Calculated properties

When the (112̄0) face of AlCuAg (#156) (4.2 Å slab) is calculated with RPBE, the DOS within ~0.2 eV of EF is 0.537 states/eV per atom.

We ran MACE-MPA-0 (machine-learned potential) on MnCsP (#129) and found that its V/N is 30.6 Å3/atom. In the lab, it shows a volume of 26.67 Å³/atom (diffraction).

When the (010) face of alumotantite (TaAlO₄) (16.9 Å slab) is calculated with PBEsol, the EA is 3.88 eV.

We ran MACE-MPA-0 (machine-learned potential) on an Y_Sc⁰ center in YScO₃ (#12) (30-atom supercell, elemental reference states) and found that its formation energy E_f is 0.11 eV.